DFT-r2SCAN predicts that tetragonal K$_2$CaSiO$_4$ (space group I-42m, tetragonal) has a calculated density of 2.685 g/cc, an average nearest-neighbor distance of 1.976 Å, a unit-cell parameter a of 6.633 Å, a unit-cell edge length c of 5.915 Å and a mean K-site bond distance (CN = 4) of 2.609 Å. rVV10 predicts that monoclinic ordered PbGeSeTe$_{0.5}$S$_{0.5}$ (space group Pm, monoclinic) has a calculated density of 6.355 g/cc, an average nearest-neighbor distance of 2.744 Å, a unit-cell parameter a of 4.717 Å, a unit-cell edge length b of 4.193 Å, a unit-cell edge length c of 11.59 Å and a lattice parameter β (conventional cell) of 90.26 degrees. DFT-r2SCAN gives C15 Pt2La (space group Fd-3m) a calculated density of 14.69 g/cc, an average nearest-neighbor distance of 2.924 Å, a unit-cell parameter a of 7.821 Å and a mean Pt-site bond distance (CN = 6) of 2.765 Å. Measurements on Pt2La (Fd-3m) find a = 7.781 Å (diffraction). DFT-PBEsol predicts that hexagonal CdTe (cadmium telluride) (space group P6$_4$22, hexagonal) has a calculated density of 6.562 g/cc, an average nearest-neighbor distance of 2.837 Å, a unit-cell parameter a of 4.527 Å, a unit-cell edge length c of 10.27 Å and a mean Cd-site bond distance (CN = 4) of 2.837 Å. As measured, CdTe (sphalerite, F-43m) has a density of 5.8569 g/cm³ (298 K, X-ray density).